DFT results

Task: estimate the PBEsol result for Al5GaP6 in #157 (-0.8% biaxial strain in the (0001) plane).
Answer: calculated Eg^dir 1.992 eV

Task: estimate the HSEsol result for HfTiZr2O8 in #121.
Answer: calculated Eg^dir 5.200 eV

In the lab, NaBr (Fm-3m) shows a band gap of 7.1 eV.
Task: estimate the RPBE result for NaCl-type NaBr.
Answer: calculated Eg^dir 4.140 eV

Q: What does LDA give for HfPtSn in #216?
A: The calculated Eg^dir is 1.885 eV.

Q: What does PBE+U give for ZrGe3O8 in #71?
A: The calculated Eg^dir is 1.465 eV.

Q: What does LDA give for MoSTe in #160?
A: The calculated Eg^dir is 1.518 eV.

Task: estimate the HSE06+D3(BJ)-ATM result for BaSrHf2O6 in #44 (at 5 GPa).
Answer: calculated Eg^dir 5.618 eV

Q: What does r2SCAN give for Zn4SnSiO8 in #216?
A: The calculated Eg^dir is 2.060 eV.